Simulation summary

r2SCAN, quasi-harmonic to first order predicts that C6InNb12PbSi4 (space group P-6) has an average linear CTE at 300 K (r2SCAN) of 6.6 10⁻⁶/K, a mean α_L (r²SCAN, 300–1000 K) of 7.5 10⁻⁶/K, an average Grüneisen parameter at 300 K (r2SCAN) of 1.57 and a r2SCAN thermal pressure coefficient at 300 K of 3.70 MPa/K.
r2SCAN meta-GGA predicts that Au7Zn(001) (space group I4/mmm) (slab: large) has an adsorption energy E_ads of O at the r2SCAN level of 2.20 eV.
the study of a defect (r2SCAN+rVV10, against HSE06's band edges, with one trapped carrier's self-interaction removed) gives the Ag_Cd defect in CdMg4Te5 (space group I-4) an E_f(defect) at E_F = (E_V + E_C)/2 for the most favorable chemical potentials of 0.30 eV.
G₀W₀@r2SCAN (with r2SCAN's spin-orbit coupling added) predicts that Al2Ge5O13 (space group P-1) has a calculated minimum direct band gap (G0W0+SOC) of 5.37 eV and a calculated difference between the direct and fundamental band gaps (G0W0+SOC) of 0.00 eV.
r2SCAN meta-GGA gives MoS4W (space group Pmn2_1) a volume of 19.1 Å³/atom.
r2SCAN+rVV10 predicts that MoN2 (space group P6_3/mmc) (without spin polarization) has a volume of 10.2 Å³/atom.
r2SCAN meta-GGA predicts that the (130) surface of CaMg2Zr3N6 (space group Fddd) has an E_surf of 1.12 J/m^2.
r2SCAN meta-GGA predicts that CoOs3Si4 (space group Im-3m) has a volume of 12.3 Å³/atom.
r2SCAN meta-GGA gives Ge2InSc2(100) (space group P4/mbm) (a different cut) an E_surf of 0.74 J/m^2.
r2SCAN meta-GGA gives Ni2PtS (space group I4/mmm) a volume of 15.3 Å³/atom.
r2SCANh predicts that Lu3AlC3 (space group Pnma) has a calculated band gap of 0.56 eV.
As measured, MnO3Sr (4H hexagonal perovskite, P63/mmc) has a band gap of 2.5 eV (film, UV-Vis transmission). HSE06 hybrid DFT predicts that 4H-MnO3Sr has a calculated E_g^dir of 3.53 eV.